According to r²SCAN, rock-salt TaC [Fm-3m] (+3.6% uniaxial strain along [001], other dimensions held) has a theoretical VBM–CBM gap of 0.00 eV.
According to PBE, zinc-blende AlAs [F-43m] (at 1 GPa) has a theoretical VBM–CBM gap of 1.48 eV. In experiments on AlAs (zincblende, F-43m) at ambient pressure, the band gap is 2.15 eV (298 K).
According to mBJ, α-boron [R$\bar{3}$m, #166] (under 5 GPa pressure) has a theoretical VBM–CBM gap of 1.51 eV. As measured, B (phase not stated) at ambient pressure has a band gap of 1.5 eV (300 K).
At the HSE06 level, wurtzite cadmium selenide (under 2 GPa pressure) shows a theoretical VBM–CBM gap of 1.40 eV. Experiment gives CdSe (hexagonal, P63mc) at ambient pressure a band gap of 1.75 eV (293 K).
According to HSE03, half-Heusler LuPtSb has a theoretical VBM–CBM gap of 0.43 eV.
According to LDA, Al$_3$Cu$_2$Ru [P4/mmm, #123] has a theoretical VBM–CBM gap of 0.00 eV.
According to PBEsol, magnesium germanium nitride [P3m1, #156] ((0001) in-plane biaxial strain of -0.8%) has a theoretical VBM–CBM gap of 0.27 eV. Measurements on MgGeN2 (Pna21) find a band gap of 4.28 eV (film, optical transmittance).
At the PBE+SOC level, zinc-blende ZnS [F$\bar{4}$3m, #216] shows a theoretical VBM–CBM gap of 2.20 eV. Experiment gives it a band gap of 3.7 eV (zincblende, 300 K).
According to PBEsol, CHfNb$_2$ [P6$_3$/mmc, #194] has a theoretical VBM–CBM gap of 0.00 eV.
At the GW (G0W0 from PBEsol) level, lead bromide [Fm$\bar{3}$m, #225] shows a theoretical VBM–CBM gap of 3.62 eV. As measured, PbBr2 (Pnma) has a band gap of 4.23 eV (from exciton spectrum).
At the LDA level, cubic K2SiF6 [Fm-3m] (at 3 GPa) shows a theoretical VBM–CBM gap of 8.37 eV. As measured, K2SiF6 (Fm-3m) at ambient pressure has an optical gap of 9.6 eV (powder, 7.3 K, exciton peak in synchrotron VUV luminescence excitation spectrum).
According to LDA, Al$_2$AsGaP$_2$ [P3m1, #156] has a theoretical VBM–CBM gap of 1.32 eV.
At the B3PW91 level, rock-salt lead selenide [Fm$\bar{3}$m, #225] shows a theoretical VBM–CBM gap of 1.13 eV. Experimentally, it has a band gap of 0.27 eV (powder, diffuse reflectance).
At the PBEsol level, KMgP [P4/nmm, #129] shows a theoretical VBM–CBM gap of 1.74 eV.
At the PBE level, CdNNi$_3$ [Pm$\bar{3}$m, #221] (biaxially strained by +3% in the (001) plane, cell otherwise fixed) shows a theoretical VBM–CBM gap of 0.00 eV.
At the LDA level, GaN$_2$Y [P3m1, #156] (at the lattice parameters of YAlN$_2$) shows a theoretical VBM–CBM gap of 1.12 eV.